Simulation summary

crystal; symmetry; case; functional; result; experimental value
alpha-GeSe; Pnma; +1.5% biaxial strain in the (001) plane; PBEsol0; calculated smallest direct gap 2.082 eV; unstrained GeSe (orthorhombic layered, Pnma): smallest direct gap = 1.21 eV (300 K, photoreflectance)
HfGeN2O; Cc; -; GW (G0W0@r2SCAN); calculated smallest direct gap 4.911 eV; -
InSbGeTe4; -; nanosheet; vdW-DF; calculated smallest direct gap 0.793 eV; -
scandium iridium oxide (Sc3IrO6); R-3; +1% (0001) biaxial strain; LAK; calculated smallest direct gap 2.605 eV; -
SrPbTeO6; P312; -; DD-PBE0; calculated smallest direct gap 4.199 eV; -
PtBr2I2; Cmmm; -; HSE06+D3(BJ); calculated smallest direct gap 1.166 eV; -
potassium tin arsenide (K2SnAs2); Ibam; -; LDA; calculated smallest direct gap 0.886 eV; -
rubidium rhenium oxide (Rb3ReO4); Imm2; -1.2% [001] uniaxial strain; r2SCAN0; "calculated smallest direct gap 4.215 eV; median energy of the optical transitions 10.22 eV"; -
gallium aluminum nitride (Ga2Al3N5); Imm2; -; DD-RSH-CAM; calculated smallest direct gap 5.184 eV; Ga2Al3N5 (alloy, P63mc): band gap = 5.0 eV (film, 10 K, band-edge photoluminescence peak)
beryllium copper gallium selenide (BeCuGaSe3); Cc; +1% biaxial strain in (001), no Poisson relaxation; GLLB-SC; calculated smallest direct gap 1.972 eV; -
lead cadmium tin telluride (Pb2CdSnTe4); R-3m; -; HSE06; "calculated smallest direct gap 0.909 eV; hole mass (harmonic mean over directions) 0.228 m_e"; -
Zn2ScPN4; I-4; -; HSE06; calculated smallest direct gap 4.454 eV; -
barium copper oxide (BaCu2O2); I41/amd; -; HSE06; calculated smallest direct gap 2.680 eV; -
2H-SnS2; P-3m1; +2.4% shear, axes [1-100] and [11-20]; r2SCAN0; calculated smallest direct gap 3.735 eV; unstrained SnS2 (P-3m1): smallest direct gap = 2.88 eV (optical measurement)
Al2SeSCl2; Pm; -; QSGW; "calculated smallest direct gap 6.255 eV; median energy of the optical transitions 10.35 eV"; -
Hf4ZrSSe9; Cm; -; B3PW91; calculated smallest direct gap 1.724 eV; -
C18H22N2O4; P-1; -; HSE06+D3; calculated smallest direct gap 5.448 eV; -
Ag2O3; Fdd2; +1% biaxial strain in the (100) plane; HSE06; calculated smallest direct gap 1.876 eV; -
BaSeCl; C2/m; at the lattice parameters of BaSCl; HSE06; "calculated smallest direct gap 2.839 eV; hole mass (harmonic mean over directions) 2.830 m_e"; -
Al5PAs4; Imm2; -; HSE03; calculated smallest direct gap 1.945 eV; -
Cd2SiO4; I4/mmm; -; HSE06; calculated smallest direct gap 3.404 eV; -
SrPbMgH6; P3m1; -; HSE06; "calculated smallest direct gap 3.033 eV; shear modulus (Hill average) 23.97 GPa; Young's modulus (Hill average) 57.62 GPa; elastic constant C11 65.12 GPa; elastic constant C12 11.72 GPa; elastic constant C13 17.08 GPa"; -
Au2ClF3; C2; -; HSE06+D3(BJ); calculated smallest direct gap 0.414 eV; -
tellurite (TeO2); -; pressurized to 2 GPa; HSE06+D3; calculated smallest direct gap 3.301 eV; TeO2 (Pbca) at ambient pressure: optical gap = 3.7 eV (optical absorption)